First-principles data

compound  symmetry  case  method  remark  result  experiment
BaMgLaRuO₆  I4̄, tetragonal  -  r2SCAN+rVV10  not the ground state  maximum local spin moment 1.734 Bohr magnetons  -
LiFeC₂O₆  R3̄, rhombohedral  -  mBJ  not the ground state  maximum local spin moment 4.209 Bohr magnetons  -
CrTi₂ZrN₄  P4/mmm, tetragonal  neutral Ti on the Zr site, 32-atom cell  HSE12s  -  maximum local spin moment 2.953 Bohr magnetons  -
(112̄0) Tl₂MnSnCl₆ surface  R3̄, rhombohedral  3.7 Å film  HSE12  not the ground state; doubtful: the result may have an error that comes from the set-up or the analysis  maximum local spin moment 4.500 Bohr magnetons  -
(110) LaCu₂F₆ surface  C2/m, monoclinic  3.7 Å film  r2SCAN+D4  -  maximum local spin moment 0.428 Bohr magnetons  -
(110) Cs₂NaTiBr₆ surface  Fm3̄m, cubic  7.7 Å film  hybrid DFT (HSE06)  -  maximum local spin moment 0.906 Bohr magnetons  -
CuHgF₅  C2/m, monoclinic  -  r2SCAN+D3(BJ)-ATM  -  maximum local spin moment 1.128 Bohr magnetons  -
Rb₂MoCl₄Br₂  I4/mmm, tetragonal  -  DFT (r2SCAN)  -  maximum local spin moment 1.503 Bohr magnetons  -
(001) Gd₂SCl₄ surface  C2/c, monoclinic  3.4 Å film  DFT-PBEsol  -  maximum local spin moment 6.883 Bohr magnetons  -
monoclinic Ba₂CoSi₂O₇  -  -  DFT (r2SCAN)  -  maximum local spin moment 2.548 Bohr magnetons  -
TiRuFeGe  F-43m  (110) surface, 6.2 Å film  DFT (r2SCAN)  doubtful  maximum local spin moment 2.476 Bohr magnetons  -
MnCdAl₄O₈  F4̄3m, cubic  -  DFT (LDA)  -  maximum local spin moment 4.232 Bohr magnetons  -
Cs2Sr2PAs  P4mm  Si substituting for As, 12.5% Si  hybrid DFT (HSE06)  doubtful: differences from other cells or methods may come from unequal k-meshes, smearings or other settings  maximum local spin moment 0.475 Bohr magnetons  -
Rb₂Mn₃S₄  Ibam, orthorhombic  -  DFT (LDA)  not the ground state  maximum local spin moment 4.701 Bohr magnetons  -
(001) TiTaO₄ surface  P2/c, monoclinic  5.0 Å film  PBEsol+U  -  maximum local spin moment 0.540 Bohr magnetons  -
alpha-NiMoO4  C2/m  -  PBEsol+SOC  -  maximum local spin moment 1.513 Bohr magnetons; maximum absolute m_orb over all atomic sites 0.149 Bohr magnetons  ordered moment 1.45 μB (for Ni, 1.5 K, neutron powder diffraction)
Mg₁₅BiTe₁₆  I4̄3m, cubic  -  PBEsol+SOC  doubtful  maximum local spin moment 0.080 Bohr magnetons; maximum absolute m_orb over all atomic sites 0.135 Bohr magnetons  -
CmO  Fm3̄m, cubic  -  DFT (r2SCAN)  not the ground state  maximum local spin moment 6.313 Bohr magnetons  -
VSn₃S₃Se₅  Pm, monoclinic  nanosheet, 1 layer  HSEsol  -  maximum local spin moment 1.185 Bohr magnetons  -
M-YTaO₄  -  H incorporated on the O sublattice (3-fold site), 1 in 16  DFT (r2SCAN)  doubtful: differences from other cells or methods may come from unequal k-meshes, smearings or other settings  maximum local spin moment 0.347 Bohr magnetons  -
CoPtF₆  P3̄1c, trigonal  -  r2SCAN+SOC  -  maximum local spin moment 2.742 Bohr magnetons; maximum absolute m_orb over all atomic sites 0.067 Bohr magnetons  -
Pb₂CoWO₆  C2/m, monoclinic  -  r2SCAN+rVV10  not the ground state  maximum local spin moment 2.668 Bohr magnetons  -
In₂VFCl₄  P4/mmm, tetragonal  -  hybrid DFT (HSE06)  -  maximum local spin moment 1.961 Bohr magnetons  -
(001) RuInO₄ surface  P2/c, monoclinic  7.8 Å film  HSEsol  not the ground state  maximum local spin moment 1.692 Bohr magnetons  -